TaPd (P4/nmm), Li substituting for Pd, 1 in 16 / rev-vdW-DF2 / density of electronic states g(E) within roughly 0.4 eV on either side of the Fermi level: 0.682 states/eV per atom
Sc3Pd2Ga4 (P-6) / HSE / volume per atom: 17 Å³/atom
Heusler Rh2NiSn, (110) facet, 4.3 Å slab / GGA-PBEsol / net magnetic moment μ: 0.4 Bohr magnetons per atom
hexagonal ZrO (P-62m), (10-10) surface, 16.7 Å film / optB86b-vdW / workfunction: 3.8 eV
Cu2Al3 (P-3m1) / r²SCAN / a-axis length: 4.102 angstrom / lattice parameter c: 4.994 angstrom [measured: a = 4.106, c = 5.094 Å (powder)]
NbCo5 (F-43m), Ta substituting for Nb, 1 in 4 / HSE (remark: doubtful: the cells may be in different spin or electronic states, so their differences needn't come from the stated change) / density of electronic states g(E) within roughly 0.4 eV on either side of the Fermi level: 0.356 states/eV per atom / spin polarization P close to the Fermi level: -5.85 % / total spin moment ms of the cell: 32.65 Bohr magnetons / maximum spin magnetic moment on a single atom: 2.021 Bohr magnetons
Pr2Pt2In (P4/mbm), (100) facet, 3.9 Å slab / GGA-PBEsol / surface formation energy: 1.3 J m-2
PbAt2 (R-3m), sheet, 1 layer / r2SCAN+rVV10 / valence band maximum below the vacuum level: 6.1 eV
HfTi4C2N3 (I4mm) / optPBE-vdW / density of electronic states g(E) within roughly 0.4 eV on either side of the Fermi level: 0.333 states/eV per atom
Mg6Pt5Ag, (001) film, about 14 Å thick ({101} on the underlying tetragonal axes), with Cd for the outermost Mg / HISS / workfunction: 4.5 eV
MgZn7O8 (C2), neutral oxygen-site vacancy (V_{O}) (site 1 of 4), supercell size: 32 atoms, reference: pure elements / GGA-PBEsol / formation enthalpy: 3.8 eV
MnAl3 (I4/mmm), Ga substituting for Al (site 1 of 2), 1 in 27 / HISS / density of electronic states g(E) within roughly 0.4 eV on either side of the Fermi level: 0.327 states/eV per atom / spin polarization P close to the Fermi level: -3.88 % / total spin moment ms of the cell: 28.65 Bohr magnetons / maximum spin magnetic moment on a single atom: 3.781 Bohr magnetons
MgLa6Sn (P4/mmm) / GGA-PBEsol / density of electronic states g(E) within roughly 0.4 eV on either side of the Fermi level: 1.274 states/eV per atom
Ruddlesden–Popper Sr3Ti2O7 (I4/mmm), sulfur replacing oxygen (S_{O}) (site 1 of 3), 1/28 substitution / r2SCAN+rVV10 / substitution energy E_sub: 4.2 eV
MnCo2Ge (I4/mmm) / rev-vdW-DF2 / density of electronic states g(E) within roughly 0.4 eV on either side of the Fermi level: 0.416 states/eV per atom / spin polarization P close to the Fermi level: 58.02 % / maximum spin magnetic moment on a single atom: 2.985 Bohr magnetons [measured: MnCo2Ge (Fm-3m): ordered moment 3.25 μB (for Mn, XMCD)]
vanadium disilicide (VSi2) (P3212), zinc replacing silicon (Zn_{Si}), 1/18 substitution / HSE / density of electronic states g(E) within roughly 0.4 eV on either side of the Fermi level: 0.304 states/eV per atom
ScSbTe (I4/mmm), (100) facet, 10.3 Å slab / r2SCAN+D3(BJ) / surface formation energy: 0.9 J m-2
Hf2Nb2Ti3C7 (R-3m) / r2SCAN+SOC / density of electronic states g(E) within roughly 0.4 eV on either side of the Fermi level: 0.200 states/eV per atom
Mg3Sn5O8 (Cmm2), sheet, 2 layers / r2SCAN+D3(BJ) (remark: doubtful) / conduction-band effective mass: 1.83 mₑ
BaPdAg2Ga4 (R-3m) / MACE-MPA-0 (machine-learned potential) (remark: without LO-TO splitting) / highest-frequency Γ mode without LO–TO splitting: 138 1/cm
Ti2MnIr2NiAl2 (P-4m2), gold replacing iridium (Au_{Ir}) (site 1 of 2), 1/8 substitution / optB88-vdW (remark: doubtful: it includes the strain energy of another functional's geometry) / substitution energy E_sub: 1.8 eV
Y3AsTe2 (P-3m1) / vdW-DF3-opt1 / density of electronic states g(E) within roughly 0.4 eV on either side of the Fermi level: 0.506 states/eV per atom
IrZnGa4 (I4/mcm), neutral Ir vacancy, 24-atom cell / TM / density of electronic states g(E) within roughly 0.4 eV on either side of the Fermi level: 0.400 states/eV per atom
Ca4AgAu2Bi (R-3m) / r²SCAN / density of electronic states g(E) within roughly 0.4 eV on either side of the Fermi level: 0.426 states/eV per atom / Hill shear modulus: 17.44 GPa / VRH Young's modulus: 45.67 GPa / elastic stiffness constant C11: 73.26 GPa / elastic stiffness constant C12: 42.19 GPa / elastic stiffness constant C13: 25.55 GPa